DFT results

When ordered Ga0.375Al0.625P0.875As0.125 (space group R3m, rhombohedral) is calculated with DFT (r2SCAN), the hole mass (harmonic mean over directions) is 0.381 m_e.

When PdPt2NiGe2 (space group P3m1) is calculated with DFT (r2SCAN), the formation energy is -0.37 eV per atom.

When ordered Y2Hf1.5Zr1.5O9 (space group Cm, monoclinic) is calculated with DFT (r2SCAN), the hole mass (harmonic mean over directions) is 1.343 m_e.

When Co3NbNi2 (space group P4/mmm, tetragonal) is calculated with DFT-PBEsol, the volume is 11.5 Å³ per atom.

We ran PET-OMat-S (machine-learned potential) on lanthanum monosilicate (space group C2/c, monoclinic) ((001) in-plane biaxial strain of -1.5%) and found that its energy relative to the unstrained cell is 3.320 meV/atom and its mean in-plane stress, positive in tension is -2.136 GPa.

We ran DFT (r2SCAN) on AgAuIn4Yb2 (space group Amm2, orthorhombic) and found that its longest distance from Ag to its first shell of neighbours is 3.256 Å.

We ran DFT-PBEsol on CoNiAl12 (space group P-1) (-1.2% uniaxial strain along [001]) and found that its volume is 15.1 Å³ per atom.

We ran DFT (r2SCAN) on CuZnP2O7 (space group C2) and found that its largest spin moment on one atom is 0.725 μB.

When K2SrMnV2O8 (space group P-3m1) is calculated with DFT-PBEsol, the net magnetic moment is 0.36 μB per atom.

When L10 CoPt (space group P4/mmm) (+0.5% uniaxial strain along [001]) is calculated with DFT-PBEsol, the lattice constant a is 2.652 Å, the lattice constant c is 3.687 Å, the density is 16.27 g/cm³, the mean distance to the nearest neighbour is 2.630 Å, the shortest distance from Pt to its first shell of neighbours is 2.630 Å and the longest distance from Pt to its first shell of neighbours is 2.652 Å. Experimentally, unstrained CoPt (P4/mmm) has a = 2.691, c = 3.684 Å (diffraction). Experimentally, unstrained CoPt (phase not stated) has a density of 15.7 g/cm³ (X-ray density).

We ran DSH on SbInO3 (space group Cm) and found that its calculated smallest direct gap is 5.777 eV.

When CoGaMn4 (space group C2/m, monoclinic) is calculated with optPBE-vdW (remark: doubtful), the net magnetic moment is 0.43 μB per atom.

When C2H2N4O12 (space group P21/c, monoclinic) ((010) in-plane biaxial strain of -2.4%) is calculated with PET-OMat-S+D3(BJ) (machine-learned potential), the energy relative to the unstrained cell is 0.750 meV/atom and the mean in-plane stress, positive in tension is -0.422 GPa.

We ran DFT-PBEsol on AlLu3O6 (space group Cmc21, orthorhombic) (+3.6% biaxial strain parallel to (100), zero out-of-plane strain) and found that its calculated smallest direct gap is 3.794 eV.

We ran DFT (r2SCAN) on CuOsSc2 (space group P4/mmm, tetragonal) and found that its formation energy is -0.44 eV per atom.

When α-BeCl2 (space group Ibam) is calculated with DFT (LDA), the calculated smallest direct gap is 6.409 eV.

We ran PBEsol+DMFT on CMn2Sn2Zr2 (space group I4/mmm, tetragonal) and found that its largest lasting moment of a d shell in the paramagnet is 2.375 μB and its largest instantaneous moment of a d shell is 2.880 μB.

We ran DFT-PBEsol on Hg2Pb3S4Te (space group Imm2, orthorhombic) (lattice fixed to that of Cd3Hg2S4Te) (remark: doubtful) and found that its mean electron effective mass is 0.38 electron masses.

When MoTi3 (space group I4/mmm, tetragonal) is calculated with DFT (r2SCAN), the formation energy is 0.06 eV per atom.

We ran DFT (r2SCAN) on scheelite-type barium molybdate(VI) (+1.5% uniaxial strain parallel to [100]) (remark: doubtful) and found that its mean electron effective mass is 2.48 electron masses.

We ran SevenNet-0 (machine-learned potential) on AuAlSe2 (space group R3m) and found that its elastic constant C44 is 3.86 GPa, its Poisson's ratio (Hill average) is 0.392, its longitudinal speed of sound in a polycrystal is 2.656 km/s, its transverse speed of sound in a polycrystal is 1.119 km/s and its elastic Debye temperature is 126.0 K.

When B3ReU (space group P63/mmc, hexagonal) ((0001) in-plane biaxial strain of +3.6%) is calculated with DFT (r2SCAN), the lattice constant a is 5.243 Å, the lattice constant c is 5.021 Å, the density is 12.69 g/cm³, the mean distance to the nearest neighbour is 2.067 Å, the shortest distance from U to its first shell of neighbours is 2.668 Å and the longest distance from U to its first shell of neighbours is 2.710 Å. In experiments on unstrained B3ReU (P63/mmc), a = 5.083, c = 5.095 Å (diffraction).

We ran M08-HX on auric chloride (space group P21/c, monoclinic) (applied [001]–[010] shear of +3%) and found that its onset of strong absorption (10 per μm) is 5.462 eV, its reflectance at 589 nm is 10.20 %, its refractive index at 589 nm is 1.938, its extinction coefficient at 589 nm is 0.000, its refractive index at 193 nm is 1.673 and its extinction coefficient at 193 nm is 0.968.

When orthorhombic indium orthovanadate is calculated with HSE06+BSE, the binding energy of the lowest direct exciton is 1.495 eV, the energy of the lowest bright exciton is 3.508 eV and the refractive index at 589 nm with excitons is 2.034.

We ran DFT (r2SCAN) on CaScSn6 (space group P4/mmm, tetragonal) and found that its density is 6.503 g/cm³, its mean distance to the nearest neighbour is 3.257 Å, its lattice constant a is 4.688 Å, its lattice constant c is 9.263 Å and its mean distance from the Sn site to its 12 nearest neighbours is 3.302 Å.

We ran DFT-PBEsol on CN2Nb2V (space group P-3m1, trigonal) and found that its volume is 10.0 Å³ per atom.

We ran DFT-PBEsol on O2Sc6SnZr (space group Cm, monoclinic) (remark: without LO-TO splitting) and found that its highest zone-center phonon frequency is 487 cm⁻¹.

When AgGeLiN2 (space group P-4m2, tetragonal) is calculated with DFT-PBEsol (remark: without LO-TO splitting), the highest zone-center phonon frequency is 721 cm⁻¹.

When ordered CaGe2Se1.5S1.5 (space group P2/m, monoclinic) is calculated with SevenNet-l3i5 (machine-learned potential), the formation energy is -0.75 eV per atom.

We ran DFT (r2SCAN) on PdPtSi4V6 (space group Pm, monoclinic) (-2% uniaxial strain parallel to [010]) and found that its lattice constant a is 5.338 Å, its lattice constant b is 3.955 Å, its lattice constant c is 7.624 Å, its density is 7.442 g/cm³, its mean distance to the nearest neighbour is 2.465 Å and its shortest distance from Pd to its first shell of neighbours is 2.502 Å.

When Ag3LaO4 (space group Pm-3n, cubic) (lattice fixed to that of LaCu3O4) is calculated with HSE12s, the calculated band gap is 0.00 eV.

We ran DFT (r2SCAN) on Hf2VSn (space group P4/mmm) and found that its density is 11.21 g/cm³, its mean distance to the nearest neighbour is 2.914 Å, its lattice constant a is 3.508 Å, its lattice constant c is 6.338 Å and its mean distance from the Sn site to its 14 nearest neighbours is 3.173 Å.